Computed values

r2SCAN meta-GGA run on SnSi5 [I-4m2], +1.5% uniaxial strain along [001] finished: a-axis length = 3.953 angstrom, c lattice constant = 17.21 angstrom, density = 3.201 g cm⁻³, average nearest-neighbor distance = 2.413 angstrom, smallest first-neighbour distance of tin = 2.557 angstrom, longest Sn–neighbour distance in the first coordination sphere = 2.557 angstrom
DFT (PBEsol) run on PdSe (palladium monoselenide) [P42/mmc], at 1.5 GPa finished: a-axis length = 3.615 angstrom, c lattice constant = 6.427 angstrom, density = 7.333 g cm⁻³, average nearest-neighbor distance = 2.418 angstrom, smallest first-neighbour distance of palladium = 2.418 angstrom, longest Pd–neighbour distance in the first coordination sphere = 2.418 angstrom [expt.: PdSe (P42/m) at ambient pressure: density = 7.8 g/cm³]
HSE06 hybrid DFT run on Ga2AgNaTe4 [I-4], -0.75% biaxial strain in the (001) plane finished: a-axis length = 6.608 angstrom, c lattice constant = 11.91 angstrom, density = 4.988 g cm⁻³, average nearest-neighbor distance = 2.702 angstrom, smallest first-neighbour distance of tellurium = 2.627 angstrom, longest Te–neighbour distance in the first coordination sphere = 2.987 angstrom
r2SCAN meta-GGA run on SnCoMg2 [P63/mmc], +1% uniaxial strain along [11-20] finished: a-axis length = 4.389 angstrom, c lattice constant = 8.642 angstrom, density = 5.176 g cm⁻³, average nearest-neighbor distance = 2.677 angstrom, smallest first-neighbour distance of cobalt = 2.533 angstrom, longest Co–neighbour distance in the first coordination sphere = 2.968 angstrom
r2SCAN meta-GGA run on C (carbon) [Fd-3m] finished: a-axis length = 3.560 angstrom, density = 3.536 g cm⁻³, average nearest-neighbor distance = 1.542 angstrom, C–neighbour distance averaged over the 4 closest atoms = 1.542 angstrom [expt.: a = 3.57 Å (diamond), density = 3515 kg/m³ (diamond, CVD diamond)]
r2SCAN meta-GGA run on Mg2HfTiO6 [R3] finished: a-axis length = 5.165 angstrom, c lattice constant = 13.96 angstrom, density = 5.729 g cm⁻³, average nearest-neighbor distance = 1.964 angstrom, smallest first-neighbour distance of hafnium = 1.998 angstrom, longest Hf–neighbour distance in the first coordination sphere = 2.193 angstrom
r²SCAN+D3(BJ) run on TiHf2S2Se4 [P3m1], -3% biaxial strain in the (0001) plane finished: a-axis length = 3.536 angstrom, c lattice constant = 18.37 angstrom, density = 6.551 g cm⁻³, average nearest-neighbor distance = 2.563 angstrom, smallest first-neighbour distance of sulfur = 2.519 angstrom, longest S–neighbour distance in the first coordination sphere = 2.521 angstrom
DFT (PBEsol) run on Co3ZnC [Pm-3m] finished: a-axis length = 3.684 angstrom, density = 8.443 g cm⁻³, average nearest-neighbor distance = 1.994 angstrom
r2SCAN meta-GGA run on SnCu2 [P4/nmm] finished: a-axis length = 3.894 angstrom, c lattice constant = 6.203 angstrom, density = 8.678 g cm⁻³, average nearest-neighbor distance = 2.573 angstrom
r2SCAN meta-GGA run on Ga2ZnIr3 [P4/mmm] finished: a-axis length = 3.015 angstrom, c lattice constant = 9.036 angstrom, density = 15.80 g cm⁻³, average nearest-neighbor distance = 2.590 angstrom
r2SCAN meta-GGA run on Ag2Cs3Cl2Br3 [I4/mmm] finished: a-axis length = 5.162 angstrom, c lattice constant = 28.09 angstrom, density = 4.104 g cm⁻³, average nearest-neighbor distance = 3.056 angstrom, Ag–neighbour distance averaged over the 5 closest atoms = 2.706 angstrom
HSE06 hybrid DFT run on BaHfS3 (barium hafnium sulfide) [Cmmm] finished: a-axis length = 6.909 angstrom, length of lattice vector b = 14.60 angstrom, c lattice constant = 4.964 angstrom, density = 5.465 g cm⁻³, average nearest-neighbor distance = 2.639 angstrom